{"formula": "AlGa2BP4", "sg": "P-42m, #111", "xc": "DFT-LDA", "V/N [Å3/atom]": 17.6}
{"formula": "TaNbFe4Al2", "sg": "R-3m, #166", "xc": "MACE-MPA-0 (machine-learned potential)", "V/N [Å3/atom]": 13.0}
{"formula": "rock salt zirconium(IV) carbide", "xc": "DFT (PBEsol)", "V/N [Å3/atom]": 12.7, "lab value": "volume 12.98 Å³/atom (298 K, diffraction)"}
{"formula": "WMoSi4", "sg": "Cmmm, #65", "xc": "DFT (PBEsol)", "V/N [Å3/atom]": 13.3}